Compound & Space group & Case & Theory & Remark & Highest Γ-point phonon frequency [1/cm] & experimental value \\
\hline
TaW2Mo & Immm & at 8 GPa & r²SCAN & without LO-TO splitting & 266 & - \\
half-Heusler TiCoSb & - & -3% uniaxial strain along [110] & r²SCAN & without LO-TO splitting & 276 & unstrained TiCoSb (half-Heusler, F-43m): highest zone-centre phonon 264 cm⁻¹ (300 K, Raman spectroscopy) \\